{"compound": "Cd2ZnSTe2", "space_group": "Cm", "system": "(010) surface, 4.4 Å film", "method": "LDA", "ionization energy [eV]": 5.83}
{"compound": "orthorhombic ordered Sn0.5Ge0.5O2", "space_group": "Cmmm, No. 65", "method": "PBEsol", "cell length a [angstrom]": 6.450, "b [angstrom]": 6.562, "cell parameter along the c axis [angstrom]": 3.061}
{"compound": "GaAl3O6", "space_group": "R3", "system": "In substituting for Ga, 1 in 4", "method": "r2SCAN", "theoretical maximum bandgap in the neighbourhood of the Fermi energy [eV]": 5.247, "theoretical highest occupied to lowest unoccupied eigenvalue gap [eV]": 5.247, "experiment": "GaAl3O6 (alloy, R-3c): band gap = 7.88 eV (film, XPS energy-loss onset)"}
{"compound": "W3MoS4TeSe3", "space_group": "Pm", "method": "r2SCAN+D3(BJ)", "theoretical band gap [eV]": 0.74}
{"compound": "Cs2LiInCl4", "space_group": "P4mm", "system": "S substituting for Cl (next to 1 Li), 1 in 16", "method": "PBE+D3", "remark": "doubtful: it includes the strain energy of another functional's geometry", "substitutional energy [eV]": 3.37}
{"compound": "orthorhombic Co2NiCu", "space_group": "Pmm2, No. 25", "method": "PBEsol", "cell length a [angstrom]": 2.462, "b [angstrom]": 4.059, "cell parameter along the c axis [angstrom]": 4.253}
{"compound": "tetragonal ordered PbS0.8Te0.2(110) slab", "space_group": "I4/m, No. 87", "system": "20.1 Å thick film", "method": "PBE", "remark": "doubtful: it includes the strain energy of another functional's geometry", "specific surface energy [J m-2]": 0.31}
{"compound": "NbWTe4", "space_group": "P-6m2", "system": "neutral Li interstitial, 24-atom cell", "method": "rev-vdW-DF2", "remark": "doubtful", "D(E) averaged from about 0.4 eV below to about 0.4 eV above E_F [states/eV per atom]": 0.345}